Simulation summary

With DD-r2SCANH, we obtain for Cs<sub>6</sub>AgAuS<sub>2</sub> in P-6m2 a calculated VBM–CBM gap of 3.16 eV.
With SevenNet-l3i5 (machine-learned potential), we obtain for ZnIrF<sub>6</sub> in R-3 an atomic volume of 13.9 Å³/atom.
Calculations on Tl<sub>2</sub>NbO<sub>3</sub>F in I4mm (-1% uniaxial strain along [100]) with r2SCAN (remark: doubtful) yield a minimum first-shell distance around Nb of 1.822 angstrom.
Calculations on MgPt<sub>2</sub>Ni in P4/mmm (spins alternating (001) planes) with LDA (remark: doubtful: it includes the strain energy of another functional's geometry) yield an energy with respect to the ferromagnetically initialized state of 0.01 meV per Ni atom.
Calculations on EuMg<sub>5</sub> in Cmmm with LDA+U+SOC (remark: not the ground state) yield a total magnetic moment per atom of 1.20 μ_B/atom.
With r2SCAN, we obtain for SbAuF6 in Fm-3m (remark: doubtful) a directional harmonic mean hole mass ⟨1/m<sub>h</sub>*⟩⁻¹ of 2.361 m0.
With HSE06, we obtain for Be3ZnTe3S in Ima2 a formation energy from the elements of -0.58 eV/atom.
With HSEsol, we obtain for CsTmO2 in R-3m (on the lattice of RbTmO2) a total magnetic moment per atom of 0.50 μ_B/atom.
Calculations on Sc<sub>4</sub>ZnC<sub>2</sub>Pb in P-6m2 with r2SCAN yield a density of states within about 0.2 eV of the Fermi energy of 0.635 states/eV per atom, a polycrystalline shear modulus in the Voigt-Reuss-Hill approximation of 43.86 GPa, an E<sub>Hill</sub> of 112.6 GPa, an elastic stiffness coefficient c<sub>11</sub> of 184.7 GPa, an elastic stiffness coefficient c<sub>12</sub> of 60.08 GPa and an elastic stiffness coefficient c<sub>13</sub> of 37.26 GPa.
Calculations on MgCd3O4 in Pmmm (+3% biaxial strain in the (001) plane, other dimensions held) with PBEsol (remark: doubtful: two programs disagree under PBEsol) yield a total energy per atom referenced to zero strain of 20.13 meV atom⁻¹.
Calculations on HgGa<sub>4</sub>As<sub>4</sub>S in R3m (-2.4% biaxial strain in the (10-10) plane) with r2SCAN yield a directional harmonic mean hole mass ⟨1/m<sub>h</sub>*⟩⁻¹ of 0.137 m0, a total energy per atom referenced to zero strain of 13.06 meV atom⁻¹ and a direction-averaged in-plane stress σ<sub>ip</sub> (positive for tension) of -3.734 GPa.
With r2SCAN+SOC, we obtain for pyrochlore-type lanthanum zirconate (+1.2% biaxial strain in the (111) plane) an atomic volume of 14.6 Å³/atom. Experiment gives unstrained La2Zr2O7 (Fd-3m) a volume of 14.26 Å³/atom (diffraction).
Calculations on YGe<sub>2</sub> in I4<sub>1</sub>/amd (-1% biaxial strain in the (001) plane) with LDA yield a calculated VBM–CBM gap of 0.00 eV. In experiments on unstrained YGe2 (Cc (tetragonal), I41/amd), the band gap is 0 eV (a metal, no gap).
Calculations on ordered Cu<sub>2</sub>Cd<sub>0.5</sub>Hg<sub>0.5</sub>I<sub>4</sub> in Amm2 with PET-OMat-S (machine-learned potential) yield a bulk modulus B<sub>0</sub> of 17 GPa.
With HSE06, we obtain for Ca<sub>4</sub>SbBr<sub>5</sub> in C2/m an average electron effective mass of 0.47 m0.
Calculations on Sc<sub>3</sub>SbIn<sub>2</sub>F<sub>14</sub> in Imm2 with r2SCAN (remark: doubtful) yield an average electron effective mass of 4.00 m0.